Calculated properties

DFT-LDA gives Ti2N2IBr (space group Pmm2) an average volume per atom of 18.2 Å3/atom.
GFN1-xTB (tight binding) gives monoclinic NaAg₄Br₅ (space group C2/m, No. 12) an average volume per atom of 24.7 Å3/atom.
In experiments on Zr (Im-3m), the volume is 23.72 Å³/atom (diffraction). MACE-MPA-0 (machine-learned potential) gives cubic Zr (space group Fm3̄m, No. 225) an average volume per atom of 23.3 Å3/atom.
In the lab, Ni2Si (P63/mmc) shows a volume of 10.22 Å³/atom (diffraction). DFT (PBE) predicts that Ni2Si (space group I4/mmm) has an average volume per atom of 12.5 Å3/atom.
DFT (PBEsol) gives Pb4S3Se (space group Pmmm) (-2.4% biaxial strain in the (001) plane) an average volume per atom of 25.6 Å3/atom.
DFT (PBEsol) predicts that monoclinic LaAs₃O₈ (space group Cm, No. 8) has an average volume per atom of 12.6 Å3/atom.
DFT (PBEsol) predicts that In3GaAsSb3 (space group Pmm2) has an average volume per atom of 31.5 Å3/atom.
PET-OMat-S (machine-learned potential) predicts that tetragonal CdPb₃SeTe₃ (space group P4/mmm, No. 123) has an average volume per atom of 32.8 Å3/atom.
DFT-LDA predicts that trigonal TiMo₃Fe₈ (space group P3m1, No. 156) (uniaxial [0001] strain of -1%) has an average volume per atom of 11.3 Å3/atom.
Experimentally, unstrained WO3 (P21/c) has a volume of 13.24 Å³/atom (diffraction). MACE-MPA-0 (machine-learned potential) predicts that ReO3-type WO₃ (uniaxial [001] strain of +1%) has an average volume per atom of 14.5 Å3/atom.
DFT (PBE) gives tetragonal GeSiC₂ (space group P4̄m2, No. 115) ((001) in-plane biaxial strain of -1.5%) an average volume per atom of 11.1 Å3/atom.
r2SCAN meta-GGA gives SnGe (space group F-43m) an average volume per atom of 28.8 Å3/atom.
SevenNet-l3i5 (machine-learned potential) predicts that orthorhombic TiSi₂O₆ (space group C222, No. 21) (C222 site ordering, fraction of unlike pairs = 33%) has an average volume per atom of 15.8 Å3/atom.
In the lab, Al (Fm-3m) shows a volume of 16.41 Å³/atom (diffraction). DFT-LDA predicts that dhcp Al (space group P63/mmc) has an average volume per atom of 15.9 Å3/atom.
PET-OMat-S (machine-learned potential) gives monoclinic Hg₅S₄Se (space group Cm, No. 8) an average volume per atom of 27.7 Å3/atom.
DFT (PBEsol) gives double perovskite Ba₂CaTeO₆ an average volume per atom of 14.8 Å3/atom.
r2SCAN+rVV10 gives trigonal ZrTe₂ (space group P3̄m1, No. 164) an average volume per atom of 31.0 Å3/atom.
PET-OMAD-S+D3(BJ) (machine-learned potential) gives rhombohedral InAl₃O₆ (space group R32, No. 155) ((0001) in-plane biaxial strain of -2%) an average volume per atom of 9.2 Å3/atom.
PET-OMat-S (machine-learned potential) predicts that trigonal Zn₈S₅Se₃ (space group P3m1, No. 156) (uniaxial [11̄00] strain of +1%) has an average volume per atom of 21.6 Å3/atom.
SevenNet-0 (machine-learned potential) gives La2TiFeO6 (space group P4/mmm) an average volume per atom of 12.6 Å3/atom.
Experiment gives unstrained MgSO4 (Cmcm) a volume of 10.96 Å³/atom (4 K, diffraction). PET-MAD-S 1.6 (machine-learned potential) predicts that α-MgSO₄ ((001) in-plane biaxial strain of -0.5%) has an average volume per atom of 11.0 Å3/atom.
SevenNet-0 (machine-learned potential) gives Mg3CdZn2S6 (space group Pm) an average volume per atom of 22.6 Å3/atom.
In experiments on RhS2 (Pa-3), the volume is 14.40 Å³/atom (diffraction). DFT (PBE) predicts that orthorhombic RhS₂ (space group Pnnm, No. 58) has an average volume per atom of 16.7 Å3/atom.
rev-vdW-DF2 predicts that rhombohedral ZrSSe (space group R3m, No. 160) has an average volume per atom of 24.3 Å3/atom.
Experimentally, unstrained ZnSe (F-43m) has a volume of 22.55 Å³/atom (diffraction). PET-MAD-S 1.6 (machine-learned potential) predicts that 6H-ZnSe (uniaxial [11̄00] strain of +3%) has an average volume per atom of 23.1 Å3/atom.
DFT (PBEsol) predicts that tetragonal Re₂AgGa (space group P4/mmm, No. 123) (8 GPa) has an average volume per atom of 14.2 Å3/atom.
In the lab, TiO2 (P42/mnm) shows a volume of 10.41 Å³/atom (diffraction). PBE+U predicts that rutile TiO2 (space group P42/mnm) has an average volume per atom of 10.7 Å3/atom.
r2SCAN meta-GGA predicts that orthorhombic Pd₂GeSi (space group Pmn2₁, No. 31) ((001) in-plane biaxial strain of +1.5%) has an average volume per atom of 15.7 Å3/atom.
DFT (PBEsol) predicts that trigonal RuIr₂Si₆ (space group P3̄m1, No. 164) has an average volume per atom of 15.1 Å3/atom.
PET-OMat-S (machine-learned potential) predicts that hexagonal CoNiP has an average volume per atom of 10.8 Å3/atom.
PET-OMat-S (machine-learned potential) predicts that tetragonal SrCoPO₂ (space group P4/mmm, No. 123) has an average volume per atom of 14.8 Å3/atom.
PET-OMat-S (machine-learned potential) gives trigonal TaWN₂ (space group P3m1, No. 156) ((112̄0) in-plane biaxial strain of +1%) an average volume per atom of 12.6 Å3/atom.